Simulation summary

At the rev-vdW-DF2 level, Bi2Ge3O9 (space group P6_3/m) shows a V/N of 15.1 Å^3/atom. Experiment gives it a volume of 14.86 Å³/atom (diffraction). At the DFT (PBEsol) level, Cd6S4SeTe (space group P3m1) shows a V/N of 26.6 Å^3/atom. According to MACE-MPA-0 (machine-learned potential), TiVO4 (space group P-42_1m) has a V/N of 10.5 Å^3/atom. At the SevenNet-0 (machine-learned potential) level, cubic LaAlO3 (space group Pm-3m) (-2% equibiaxial strain in (001)) shows a V/N of 10.8 Å^3/atom. Measurements on unstrained LaAlO3 (Pm-3m) find a volume of 11.11 Å³/atom (diffraction). According to DFT (PBEsol), Nb2NiPt (space group P2/m) (-0.75% biaxial strain in the (001) plane) has a V/N of 14.8 Å^3/atom. According to PET-OMat-S (machine-learned potential), half-Heusler TiCoSb has a V/N of 17.0 Å^3/atom. At the PET-OMat-S (machine-learned potential) level, Fe3CoS6 (space group R-3) shows a V/N of 14.5 Å^3/atom. At the rVV10 level, NiPt5Zn4 (space group P4/mmm) shows a V/N of 14.7 Å^3/atom.